In the lab, unstrained AlAs (zincblende, F-43m) shows an electronic permittivity of 8.18. PBE predicts that zinc-blende AlAs (F-43m) (+1.5% uniaxial strain along [001]) has a lowest zone-center optical phonon frequency (negative if imaginary) of 343.6 cm⁻¹ and a direction-averaged optical dielectric constant of 9.640. PBE+D3(BJ) gives hexagonal TiMoS4 (P-6m2, no. 187) an average volume per atom of 18 A^3/atom. PBEsol gives Sn3GeO8 (P2) (-1% uniaxial strain along [010]) a d_max from O to its first coordination shell of 2.153 Å and a mean strain normal to the load axis of 0.318 %. PBE gives monoclinic HfTi2NbN4 (P2/m, no. 10) an a of 5.350 Å, a b of 3.087 Å, a c lattice constant of 5.360 Å, a density of 8.413 g cm⁻³, an average nearest-neighbour interatomic distance of 2.166 Å and a lattice angle β of the conventional cell of 109.4 degrees. PBEsol predicts that hexagonal Ni2Sn (P6_3/mmc, no. 194) (at 10 gigapascals) has a density of states within about 0.2 eV of the Fermi energy of 0.565 states/eV per atom. PBE+U gives monoclinic SrCrSi3O9 (Cc, no. 9) a largest on-site spin moment of 2.110 μB. PBEsol predicts that KInTe2 (I4/mcm) has a m_e* of 0.26 m_0. PET-OMAD-S (machine-learned potential) gives In2AlSbAs2 (Cm) a lowest zone-center optical phonon frequency (negative if imaginary) of 46.94 cm⁻¹. PBE gives rhombohedral K2ClBr (R-3m, no. 166) ((0001) biaxial strain, ε = +0.75%) an elastic strain energy of 0.285 meV per atom and a ⟨σ_∥⟩ (tension positive) of 0.173 GPa. SCAN predicts that 1T-chromium disulfide has a calculated VBM–CBM gap of 0.0 eV. In the lab, Sb2S3 (Pnma) shows a formation enthalpy of -151.7 kJ/mol (298 K, EMF of concentration cells). MACE-MPA-0+D3(BJ) (machine-learned potential) predicts that Sb2S3 (Pnma) has a heat of formation of -0.4 eV/atom. PBE gives monoclinic Ga2Al2SnO8 (C2/m, no. 12) (+1% axial strain in the [001] direction) an a of 12.01 Å, a b of 3.062 Å, a c lattice constant of 9.704 Å, a density of 4.935 g cm⁻³, an average nearest-neighbour interatomic distance of 1.892 Å and a min. Sn–1NN distance of 2.057 Å. r2SCAN predicts that hexagonal CaCu5 (P6/mmm, no. 191) ((0001) biaxial strain, ε = +1%) has an average volume per atom of 15 A^3/atom. r2SCAN gives orthorhombic HfZr2N3 (Immm, no. 71) a d_max from N to its first coordination shell of 2.313 Å. PBEsol gives monoclinic YScTa2O8 (P2, no. 3) (+0.8% axial strain in the [010] direction) an elastic strain energy of 0.152 meV per atom and a uniaxial stress (tension positive) of 0.769 GPa. revPBE predicts that rhombohedral CdMnO2 (R-3m, no. 166) ((0001)-plane biaxial strain: +2.25%, cell clamped out of plane) (remark: not the ground state) has a net spin moment of 1.2 μB per atom. SevenNet-0 (machine-learned potential) gives tetragonal In2GaP3 (I-4m2, no. 119) ((001) biaxial strain, ε = -3%) a lowest zone-center optical phonon frequency (negative if imaginary) of 58.09 cm⁻¹. GW (G0W0@PBE) gives orthorhombic zirconium silicate (Cmmm, no. 65) (lattice fixed to that of TiSiO4) a calculated direct gap E_g,dir of 3.077 eV. PBEsol gives LiPd (R-3m) an aggregate compressional wave velocity V_P of 4.519 km/s, a transverse wave speed c_T in a polycrystalline solid of 2.321 km/s and a Θ_D (elastic) of 325.1 K. PBEsol predicts that monoclinic Al4P3As (Cm, no. 8) has a lowest zone-center optical phonon frequency (negative if imaginary) of 86.52 cm⁻¹ and a direction-averaged optical dielectric constant of 8.600. revPBE+D3 gives orthorhombic Cd3ZnTe2Se2 (Cmm2, no. 35) (+1.5% axial strain in the [010] direction) a calculated direct gap E_g,dir of 0.770 eV. In experiments on unstrained MnO2 (rutile, P42/mnm), the ordered moment is 2.34 μB (for Mn, neutron scattering). PBEsol predicts that orthorhombic manganese dioxide (Pnnm, no. 58) (+2% axial strain in the [001] direction) has a density of states within about 0.2 eV of the Fermi energy of 0.207 states/eV per atom, a largest on-site spin moment of 2.465 μB, an elastic strain energy of 3.727 meV per atom and a uniaxial stress (tension positive) of 7.134 GPa. PBE gives orthorhombic Ni3GeSi (Cmcm, no. 63) (shear strain of +4.5% between the [001] and [100] directions) a density of states within about 0.2 eV of the Fermi energy of 0.408 states/eV per atom. MACE-MPA-0 (machine-learned potential) predicts that Sn2SiN4 (Fd-3m) has an average volume per atom of 12 A^3/atom.